AlO4W in #14
functional: HISS
computed E_gap: 0.00 eV

CaMg3Zn(010) slab in #11, 6.4 Å thick film
functional: BEEF-vdW
computed E_gap: 0.00 eV

Ge2In3Mg3Ni in #189
functional: HSE06
computed E_gap: 0.00 eV

GaI4Na3(100) slab in #139, 9.6 Å thick film
functional: WC
computed E_gap: 2.50 eV

Ir2NbSb2Y in #31
functional: HSE06
computed E_gap: 1.25 eV

CCr3N(110) slab in #63, 5.3 Å thick film
functional: HSE06
computed E_gap: 0.00 eV

Pt3V(0001) slab in #194, 8.9 Å thick film
functional: PBEsol
computed E_gap: 0.00 eV

Ga3Al2As2P3 in F222
functional: HSE06
computed E_gap: 2.08 eV

C3HfTi2(110) slab in #139, 13.3 Å thick film
functional: HSE06
computed E_gap: 0.00 eV

CuSi3Y(110) slab in #10, 8.4 Å thick film
functional: r2SCAN
computed E_gap: 0.00 eV

ordered TiIn0.5Ga0.5(110) slab in #123, 4.1 Å thick film
functional: PBEsol+DMFT
computed E_gap: 0.00 eV

CdMg2O3 in #10
functional: HSE06
computed E_gap: 3.15 eV

zinc selenide (ZnSe) in #59
functional: SCAN+rVV10
computed E_gap: 1.74 eV
lab value: ZnSe (cubic, F-43m): band gap 2.8 eV

ordered Ni2Ge0.5Si0.5 in #31
functional: HSE06
computed E_gap: 0.00 eV

ordered Si0.75Ge0.25C in #38
functional: HSE06
computed E_gap: 2.86 eV

lead hexafluorozirconate (PbZrF6) in #67, (110)-oriented surface, 9.3 Å thick film
functional: r2SCAN
computed E_gap: 5.87 eV

LaSe2 in Immm
functional: HSE06
computed E_gap: 1.91 eV
lab value: LaSe2 (P21/c): band gap 1.06 eV (film, optical transmission)

O6Rh2W(001) slab in #136, 4.5 Å thick film
functional: r2SCAN+SOC
remark: doubtful: the gap is so narrow that the bands may be crossed or inverted
computed E_gap: 0.03 eV

As6LaY5(010) slab in #12, 18.5 Å thick film
functional: HSE06
computed E_gap: 0.00 eV

Ti2FePtSb2 in I-42d
functional: GW (G0W0@HSE06)
computed E_gap: 1.07 eV

InNi2Zr2(110) slab in #65, 3.8 Å thick film
functional: HSE06
computed E_gap: 0.00 eV

AlCu4 in #11
functional: r2SCAN
computed E_gap: 0.00 eV

Br3CdClNa2 in #38
functional: LDA
computed E_gap: 3.07 eV

V4InC2Sb in P-6m2, (11-20) surface, 7.7 Å film
functional: HSE06
computed E_gap: 0.00 eV

In4MgPt(100) slab in #140, 3.4 Å thick film
functional: PBEsol
computed E_gap: 0.00 eV

Au2CoLa5 in #55
functional: HISS
computed E_gap: 0.00 eV

HfIrGe in P63mc
functional: optB88-vdW
computed E_gap: 0.00 eV
lab value: HfIrGe (Pnma): band gap 0 eV (a metal, no gap)

O4Sc4Se4Ti(001) slab in #12, 16.2 Å thick film
functional: HSEsol
computed E_gap: 0.00 eV

V8Al in I4/mmm, (110) surface, 6.3 Å film
functional: WC
computed E_gap: 0.00 eV

Ba4Ca2Sr3 in #12
functional: HSE06
computed E_gap: 0.00 eV

Ni2PPd(001) slab in #63, 6.5 Å thick film
functional: HSE06
computed E_gap: 0.00 eV

InGa2TeSe2 in Cm, sheet, 2 layers
functional: HSE06+D3(BJ)
computed E_gap: 1.80 eV